Calculated properties

DFT (PBEsol) run on C5 Nb2 Si2 Zr1 [P3m1], P replacing C (P_C) (next to 3 Nb and 1 Si), 1 of 20 replaced finished: average DOS within approximately ±0.4 eV of the Fermi level = 0.282 states/eV per atom
DFT (PBEsol) run on Cd2 Mg2 Se3 Te1 [R3m], neutral Cd vacancy (V_Cd) (next to 4 Se), 32 atoms per supercell (remark: doubtful: the moment doesn't fit the electron count, so bands are partly filled on this k-mesh) finished: theoretical maximum bandgap in the neighbourhood of the Fermi energy = 1.180 eV, theoretical E_LUMO − E_HOMO = 0.000 eV
mBEEF run on S3 Se1 Sn1 Zr1 [P3m1], Ta replacing Zr (Ta_Zr) (site 2 of 2), 1 of 6 replaced (remark: doubtful: it includes the strain energy of another functional's geometry) finished: substitution energy = 2.62 eV
MACE-MPA-0 (machine-learned potential) run on Al5 Cu2 Ir2 Ni1 [Amm2] finished: ΔHf = -0.58 eV/atom
DFT (PBEsol) run on La3 Sc1 Se8 Y3 [R-3m], neutral La vacancy (V_La), 30-site supercell, all Δμ = 0 relative to the elemental phases finished: formation enthalpy = 2.02 eV
mBEEF run on thortveitite-type In2Ge2O7 [C2/m], Pt substituting for In, 1 in 6 finished: theoretical maximum bandgap in the neighbourhood of the Fermi energy = 0.973 eV, theoretical E_LUMO − E_HOMO = 0.973 eV [experiment: undoped In2Ge2O7 (C2/m): band gap = 4.43 eV]
DFT (r2SCAN) run on As3 In5 P1 Sb1 [Imm2], (100) face, 8.7 Å slab finished: valence band maximum below the vacuum level = 4.92 eV
optB86b-vdW run on D024 TiPt3 [P63/mmc], (0001) surface, 6.7 Å film finished: work function φ = 5.38 eV [experiment: TiPt3 (Pm-3m): work function = 5.02 eV (single crystal, (111) face, ultraviolet photoelectron spectroscopy)]
DFT (r2SCAN) run on Ag1 Al2 Cu4, (100) slab, approximately 8 Å thick, indexed in the ordered unit cell, with Rh on the outermost Ag sites finished: work function φ = 4.34 eV
HISS run on Br6 Mn1 Na2 Pb1 [R3], neutral Br vacancy (V_Br) (site 2 of 2), 30 atoms per supercell finished: theoretical maximum bandgap in the neighbourhood of the Fermi energy = 2.428 eV, theoretical E_LUMO − E_HOMO = 1.501 eV, total magnetization of the cell = 14 μB, highest spin magnetic moment among all atomic sites = 4.690 μB
DFT (PBEsol) run on KCaAs [P4/nmm], (100) surface, 7.6 Å film finished: theoretical VBM–CBM gap = 0.79 eV
DFT (r2SCAN) run on Ir1 Ni1 O6 Ra2 [Fm-3m], Cu replacing Ni (Cu_Ni), 1 of 4 replaced finished: unit cell dimension a = 8.169 Å, relative variation of the volume per atom = 0.335 %
DFT (r2SCAN) run on Pd6 Ta1 Te1 [P4/mmm], neutral C interstitial defect (C_i), 32 atoms per supercell finished: average DOS within approximately ±0.4 eV of the Fermi level = 0.445 states/eV per atom
hybrid DFT (HSE06) run on Nb1 O4 Rh1 [P2/c], (001) face, 12.8 Å slab finished: theoretical Eg^dir = 2.196 eV
DFT-LDA run on Sb2 Se1 Te2, neutral Te-on-Se antisite (Te_Se) in a sheet, 20 atoms per supercell (remark: doubtful) finished: EA = 4.77 eV
DFT (r2SCAN) run on F4 Fr5 H1 [I4/m], (110) face, 13.7 Å slab finished: valence band maximum below the vacuum level = 3.21 eV